* HfSn2S4Se2 in P-3m1, no. 164: BEEF-vdW atomic volume 26.4 A^3/atom
* Li2BaSnO4 in I-42m, no. 121: r²SCAN mass density 4.943 g/cm3, mean nearest-neighbour (NN) spacing 2.083 angstrom, lattice parameter along the a axis 5.541 angstrom, c-axis length 7.307 angstrom, mean Sn-site bond distance (CN = 4) 1.968 angstrom
* Cs2P2SO5 in Imm2, no. 44, +2% biaxial strain in the (001) plane, other dimensions held: GGA-PBEsol wavenumber of the lowest-lying optical phonon at the Brillouin zone centre (negative if imaginary) -57.78 cm⁻¹, average electronic part of the relative permittivity 2.384, n_avg (long-wavelength limit, mean over directions) 1.544
* InGaS2Te in Cc, no. 9: GGA-PBEsol average electronic part of the relative permittivity 6.628, n_avg (long-wavelength limit, mean over directions) 2.575
* K2Na2OSe in P4mm, no. 99, +0.8% biaxial strain in the (100) plane: vdW-DF-cx calculated VBM–CBM gap 1.79 eV
* K4SiGeSb4 in I222, no. 23: SevenNet-0 (machine-learned potential) arithmetic mean of the Voigt and Reuss shear moduli 5.61 GPa, isotropic Young's modulus in the Voigt–Reuss–Hill (VRH) scheme 14.63 GPa, polycrystalline Poisson's ratio ν (Hill average) 0.304, polycrystalline P-wave velocity 2.483 km/s, speed of sound (shear waves, polycrystal) 1.317 km/s, θ_D^el 130.1 K
* NiAs-type ScTe in P6_3/mmc, no. 194, +2% uniaxial strain along [1-100], other dimensions held: v2-sregTM (remark: doubtful) Fermi-surface average of v_F 2.791 10⁵ m/s
* calcite CaCO3 in R-3c, +1.5% biaxial strain in the (10-10) plane: GW (G0W0 from HSE06) calculated smallest valence-to-conduction band gap at the same k-point 8.939 eV
* MgCdGe2P4 in I-4, no. 82: PET-OMAD-S (machine-learned potential) (remark: without LO-TO splitting) ω_max(Γ) 376 cm⁻¹
* LaAlO3 in Imma, no. 74: GGA-PBEsol wavenumber of the lowest-lying optical phonon at the Brillouin zone centre (negative if imaginary) 34.99 cm⁻¹
* Cd8SeTe7 in P-4m2, no. 115: GGA-PBEsol wavenumber of the lowest-lying optical phonon at the Brillouin zone centre (negative if imaginary) 32.08 cm⁻¹
* HfZn2Sb in I-4m2: MACE-MPA-0 (machine-learned potential) (remark: without LO-TO splitting) ω_max(Γ) 166 cm⁻¹
* PbSi5C6 in P31m, no. 157: GFN1-xTB (tight binding) atomic volume 12.1 A^3/atom
* zincblende AlSb, -1.2% biaxial strain in the (001) plane: r²SCAN mass density 4.233 g/cm3, mean nearest-neighbour (NN) spacing 2.666 angstrom, shortest Sb–neighbor distance in the first coordination shell 2.666 angstrom, first-shell Sb bond distance (max.) 2.666 angstrom, ε_zz (z normal to the (001) plane) 1.126 %; vs experimental value: unstrained AlSb (cubic, F-43m): density = 4.26 g/cm³ (298 K)
* CoNi2 in I4/mmm, no. 139: mBEEF near-Fermi-level density of states (DOS, window half-width ≈ 0.2 eV) 0.741 states/eV per atom, Fermi-surface average of v_F 4.049 10⁵ m/s, spin polarisation in the vicinity of the Fermi level -60.04 %, maximum local spin moment 1.918 μB
* MgZnSiS4 in Imma, no. 74: GGA-PBEsol polycrystalline P-wave velocity 6.526 km/s, speed of sound (shear waves, polycrystal) 3.435 km/s, θ_D^el 436.1 K
* MoPd3Zn2 in P4/mmm: HSE (remark: doubtful: it includes the strain energy of another functional's geometry) E_f -0.44 eV/atom
* KMgZnBO3Br2 in R3, no. 146: HSE atomic volume 23.1 A^3/atom
* Cu2HgSiSe2S2 in Fmm2: PBEsol+D3 E_f -0.35 eV/atom
* InAuSn in F-43m, no. 216: HSE near-Fermi-level density of states (DOS, window half-width ≈ 0.2 eV) 0.295 states/eV per atom, Fermi-surface average of v_F 12.54 10⁵ m/s, arithmetic mean of the Voigt and Reuss shear moduli 18.29 GPa, isotropic Young's modulus in the Voigt–Reuss–Hill (VRH) scheme 50.44 GPa, C11 94.07 GPa, C12 56.86 GPa
* CdZn4Se4Te in R3m, -1.6% biaxial strain in the (11-20) plane: Stillinger-Weber (force field) elastic strain energy 4.617 meV atom⁻¹, mean biaxial stress (tension positive) -1.891 GPa
* Ta2O5 in Cmmm, -1% biaxial strain in the (001) plane: HSE calculated smallest valence-to-conduction band gap at the same k-point 4.184 eV; vs experimental value: unstrained Ta2O5 (Amm2): band gap = 4.0 eV (powder, diffuse reflectance)
* AgP3O6 in P2/m, no. 10: GGA-PBEsol E_f -1.03 eV/atom
* MnFeS2 in P-4m2, no. 115: vdW-DF-cx atomic volume 15.9 A^3/atom
* ZrTaAlC in P-3m1: r²SCAN near-Fermi-level density of states (DOS, window half-width ≈ 0.2 eV) 0.322 states/eV per atom, energy difference ΔE with respect to the P63mc phase 41.32 meV atom⁻¹
* CsLi2Sb in R-3m: GW (G0W0 from r²SCAN) calculated VBM–CBM gap 1.68 eV
* FeCN2 in R-3m: AM05 near-Fermi-level density of states (DOS, window half-width ≈ 0.4 eV) 0.504 states/eV per atom, maximum local spin moment 3.323 μB
* CsCl-type MnPd, +2% biaxial strain in the (110) plane: PET-OMat-S (machine-learned potential) (remark: not the ground state) atomic volume 15.5 A^3/atom; vs experimental value: unstrained MnPd (Pm-3m): volume = 15.63 Å³/atom (diffraction)
* Li2AgCl3 in Immm, no. 71: HSE (remark: without LO-TO splitting) ω_max(Γ) 374 cm⁻¹
* MgRuIn in Pmmm: r²SCAN+SOC near-Fermi-level density of states (DOS, window half-width ≈ 0.2 eV) 0.654 states/eV per atom
* Ga2B5As2Sb5 in R3m: HSE E_f 0.30 eV/atom
* Sc2SbTe in P4/mmm: HSE bulk modulus K 72 GPa